crystal, method, average volume per atom [A^3/atom], experiment
spinel-type K₂ZnC₄N₄, revTPSS, 23.2, volume = 22.41 Å³/atom (diffraction)